[HSE06] LaLu2Zn (P4mm): elastic Debye temperature = 198.4 K
[PET-OMat-S (machine-learned potential)] NbHfC (No. 31): formation energy = -0.59 eV/atom
[PBEsol] TaNO (No. 109), +1.5% biaxial strain in the (001) plane, other dimensions held: lowest optical phonon at the zone centre (negative if imaginary) = 78.48 cm⁻¹, mean electronic relative permittivity = 7.515, long-wavelength refractive index (mean over directions) = 2.741
[LDA] CsNaCdSnS4 (I-4): hole mass (harmonic mean over directions) = 0.855 m_e
[r²SCAN] InCu4Ca (No. 216), -1.5% uniaxial strain along [001]: density = 7.357 g/cm³, mean distance to the nearest neighbour = 2.654 Å, shortest distance from Cu to its first shell of neighbours = 2.509 Å, longest distance from Cu to its first shell of neighbours = 2.558 Å, mean transverse strain = 0.519 %
[GFN1-xTB (tight binding)] SnSi7 (No. 146): volume = 20.5 Å³/atom
[MEAM (force field)] Pt (P63/mmc): volume = 15.0 Å³/atom; vs measured: Pt (Fm-3m): volume 15.09 Å³/atom (diffraction)
[r²SCAN0] Al4PAs3 (No. 25): calculated band gap = 2.85 eV